Calculations on Rb2AgRhCl6 (Fm-3m) with HSEsol yield a theoretical band gap of 2.2 eV.

With DFT (r2SCAN), we obtain for AuCu3-type GdSn3 a theoretical band gap of 0.0 eV.

Calculations on delafossite AgScO2 with GW (G₀W₀@r2SCAN) yield a theoretical band gap of 3.7 eV. In experiments on it, the optical gap is 3.8 eV (powder, diffuse reflectance).

With hybrid DFT (HSE06), we obtain for KCuS (Pnma) a theoretical band gap of 2.9 eV.

Calculations on tetragonal NbO2 (niobium dioxide) (I4_1/amd, #141) with DFT (r2SCAN) yield a theoretical band gap of 0.0 eV. In the lab, NbO2 (I41/a) shows a band gap of 0.88 eV.

Calculations on orthorhombic BeZr2O2N2 (P2_12_12, #18) with hybrid DFT (HSE06) yield a theoretical band gap of 4.0 eV.

Calculations on monoclinic PdIBr (Pc, #7) with hybrid DFT (HSE06) yield a theoretical band gap of 1.1 eV.

Calculations on CePa (I41/amd) with DFT (r2SCAN) yield a theoretical band gap of 0.0 eV.

With hybrid DFT (HSE06), we obtain for Be3H4ClF (P1) a theoretical band gap of 6.8 eV.

Calculations on orthorhombic LiBeCl3 (C222, #21) with r2SCAN0 yield a theoretical band gap of 8.4 eV.

With hybrid DFT (HSE06), we obtain for hexagonal W3Si6C6N14 (P-62m, #189) a theoretical band gap of 1.2 eV.

With DFT (r2SCAN), we obtain for CrVO4-type ferric phosphate a theoretical band gap of 1.6 eV.

Calculations on monoclinic N2O3 (nitrous anhydride) (P2_1/m, #11) with hybrid DFT (HSE06) yield a theoretical band gap of 2.1 eV.

Calculations on rhombohedral Rb2LiAs7 (R3, #146) with HSEsol yield a theoretical band gap of 1.9 eV.

With hybrid DFT (HSE06), we obtain for tetragonal Cs2SbF5 (I4mm, #107) a theoretical band gap of 6.0 eV.

With hybrid DFT (HSE06), we obtain for Y2U2S3 (R-3m) a theoretical band gap of 0.0 eV.

Calculations on tetragonal Cs2PtH2 (I4/mmm, #139) with r2SCAN+rVV10 yield a theoretical band gap of 1.8 eV.

Calculations on rhombohedral In2SnBr6 (R3, #146) with DD-RSH-CAM with spin-orbit coupling yield a theoretical band gap of 3.5 eV.

Calculations on tetragonal Tl2IBr (P4/mmm, #123) with r2SCAN+rVV10 yield a theoretical band gap of 2.0 eV.

Calculations on monoclinic LuBiF6 (P2_1/m, #11) with hybrid DFT (HSE06) yield a theoretical band gap of 6.7 eV.

With hybrid DFT (HSE06), we obtain for cubic LiTl3Br6 (Fm-3m, #225) a theoretical band gap of 1.6 eV.

With DFT (r2SCAN), we obtain for NaSi (P-43n) a theoretical band gap of 1.0 eV.

Calculations on orthorhombic KTlI2 (Amm2, #38) with hybrid DFT (HSE06) yield a theoretical band gap of 2.6 eV.

Calculations on tetragonal Sr2Mn2NiSb4 (P4mm, #99) with DFT (r2SCAN) yield a theoretical band gap of 0.0 eV.